Computed values

crystal & space group & case & method & remark & result & experimental value \\
\hline
LaGeBO5 & P31 & - & HSE06 & - & calculated energy gap 6.07 eV & - \\
ordered Hf$_{0.5}$Ti$_{0.5}$O$_{2}$ & P2$_{1}$2$_{1}$2, #18 & - & r2SCAN & - & bulk modulus B$_{0}$ 219 GPa & Hf0.5Ti0.5O2 (columbite-type (alpha-PbO2), disordered cations, Pbcn): bulk modulus 147 GPa (ceramic, 300 K, high-pressure x-ray diffraction) \\
Y5Sb4Te & Immm & - & r2SCAN+rVV10 & - & majority-minus-minority spin polarisation of the current 0.00 %; √⟨v_F²⟩ 7.19 10⁵ m/s; smallest principal value of the plasma frequency tensor 2.84 eV; ρ × λ 38.4 10⁻¹⁶ Ω m²; best-axis ρλ product 32.3 10⁻¹⁶ Ω m²; ρλ figure of merit along the least favorable axis 45.5 10⁻¹⁶ Ω m² & - \\
La$_{3}$Ga$_{5}$O$_{12}$ & Ia-3d, #230 & - & HSE06, with r2SCAN's spin-orbit correction & - & calculated photodiode E$_{g}$ 4.77 eV & - \\
BaH(OH) & Pnma, #62 & - & r2SCAN & - & bulk modulus B$_{0}$ 42 GPa & - \\
Sr$_{4}$GaSi$_{3}$ & Pmm2, #25 & - & r2SCAN+rVV10 & - & calculated energy gap 0.00 eV & - \\
BiGaTeO6 & P-31c & (0001) surface & r2SCAN & may be polar & E$_{surf}$ 2.19 J/m2 & - \\
TlNbO$_{4}$ & C2/c, #15 & - & HSE06 & - & calculated energy gap 3.12 eV & - \\
AlGeO$_{3}$ & P-31m, #162 & - & r2SCANh & - & total (electronic + ionic) dielectric constant 7.6 & - \\
Ca$_{2}$PtN$_{2}$ & Immm, #71 & - & HSE06 with spin-orbit coupling where it matters, averaged at 300 K, over all directions & - & direction-averaged hole mass from HSE06 0.72 mₑ & - \\
MgGa2SiN4 & Pmn21 & - & DD-r2SCANH with spin-orbit coupling & - & calculated energy gap 5.26 eV & - \\
Cu$_{2}$SiTe$_{3}$ & Cmc2$_{1}$, #36 & - & r2SCAN+rVV10 & - & volume 25.6 A^3/atom & - \\
YPd$_{2}$O$_{4}$ & I4$_{1}$/a, #88 & - & r2SCAN & - & ρ$_{ph}$(300 K) along the best-conducting direction (r2SCAN) 22.20 μΩ-cm & - \\
CaSnI$_{4}$ & C2/m, #12 & - & HSE06 & - & E$_{f}$ -1.18 eV/atom & - \\
ScHfSn & P6$_{3}$/mmc, #194 & - & r2SCAN & - & net magnetization 0.21 Bohr magnetons per atom & - \\
Pb$_{3}$TiO$_{5}$ & Pmmn, #59 & - & r2SCAN & - & net magnetization 0.00 Bohr magnetons per atom & - \\
GdCuW$_{2}$O$_{8}$ & P-1, #2 & - & r2SCAN+U & - & bulk modulus B$_{0}$ 119 GPa & - \\
Ti$_{2}$ON$_{2}$ & P1, #1 & - & HSE06 & - & volume 10.4 A^3/atom & - \\
Y$_{2}$Mo$_{3}$Ge$_{4}$ & P2$_{1}$/c, #14 & - & r2SCAN & - & net magnetization 0.00 Bohr magnetons per atom & - \\
LaY$_{2}$Ge$_{4}$ & Immm, #71 & - & PBEsol & - & electrical resistivity due to phonon scattering at room temperature along the least resistive direction 26.39 μΩ-cm; ratio of the resistivity along the least conductive direction to that along the most conductive 3.17; phonon contribution to the electrical resistivity at 77 K (Ziman formula) 6.95 μΩ-cm; phonon-limited (1/ρ)(dρ/dT) at room temperature 0.357 % per K; electron momentum relaxation time at room temperature (Drude model) 12.0 fs; plasma frequency (PBEsol) 3.15 eV & - \\
Ba$_{3}$NiO$_{4}$ & Pbam, #55 & - & r2SCAN & - & electronic contribution to the dielectric constant 6.11; lowest zone-centre optical mode frequency -32 cm-1; highest zone-centre vibrational frequency including the LO shift 541 cm-1 & - \\
Sr2NiMoO6 & I4/m & - & Boltzmann equation in r2SCAN+U & without scattering by spins & ratio of maximum to minimum directional lattice thermal conductivity at room temperature from the Boltzmann transport equation with r2SCAN+U 1.16; lowest directional κ$_{L}$ at room temperature (r2SCAN+U, phonon BTE) 2.43 W/(m K); average κ$_{lat}$ (r2SCAN+U, 300 K) 2.56 W/(m K) & - \\
chalcopyrite CdGeP$_{2}$ & - & - & HSE06 & - & calculated min. direct gap 1.68 eV; calculated band gap including spin-orbit coupling 1.67 eV; theoretical density 4.56 g cm⁻³; formation energy with respect to competing phases -13 meV/atom & band gap 1.72 eV (chalcopyrite, 300 K, direct, undoped), band gap 1.8 eV, density 4.48 g/cm³ (chalcopyrite) \\
Ta$_{5}$Ge$_{3}$(001) surface & I4/mcm, #140 & - & r2SCAN & - & E$_{surf}$ 2.04 J/m2 & - \\
V$_{3}$Mo$_{3}$Si$_{2}$(12-32) surface & R32, #155 & - & r2SCAN & - & E$_{surf}$ 2.99 J/m2 & - \\
MnFe$_{14}$Ge & Cmmm, #65 & - & r2SCAN & - & theoretical density 7.92 g cm⁻³; formation energy with respect to competing phases 37 meV/atom; cohesive energy 4.53 eV/atom; total DOS at the Fermi energy 0.64 per eV per atom & - \\
CdAsP & I2$_{1}$2$_{1}$2$_{1}$, #24 & - & r2SCAN & - & net magnetization 0.00 Bohr magnetons per atom & - \\
NaInTe$_{2}$ & Ibam, #72 & spin polarization neglected & r2SCAN+rVV10 & - & volume 30.9 A^3/atom & NaInTe2 (I4/mcm): volume 31.53 Å³/atom (diffraction) \\
Sc$_{2}$Fe$_{3}$Al(10-12) surface & P6$_{3}$/mmc, #194 & - & r2SCAN & - & work function 3.37 eV & - \\
Sr$_{3}$W$_{2}$O$_{9}$ & R-3c, #167 & - & HSE06 & without LO-TO splitting & ω$_{max}$(Γ) 917 cm-1 & - \\
Mn$_{8}$Rh & I4/mmm, #139 & - & r2SCAN & - & largest site-resolved magnetic moment 3.83 μB; magnetization 0.00 T; abs(P(E$_{F}$)) 0.00 %; FM stabilisation energy against the most favourable competing order -251 meV per magnetic atom & - \\
CePt$_{3}$ & Pm-3m, #221 & - & r2SCAN & - & net magnetization 0.00 Bohr magnetons per atom & - \\